## monoclinic AsO8TaY2 [Cm]
HSEsol results
calculated electronic band gap: 4.2 eV

## AlIn2N3 [Cc]
HSE06 results
calculated electronic band gap: 1.8 eV

## CuP2BiSe6 [P-31c], -0.75% uniaxial strain along [11-20]
GLLB-SC results
calculated electronic band gap: 1.8 eV
expt.: unstrained CuP2BiSe6 (P-31c): band gap = 1.2 eV (powder, 295 K, diffuse reflectance)

## Ga3Al2P3As2 [R3m]
HSE06 results
calculated electronic band gap: 1.9 eV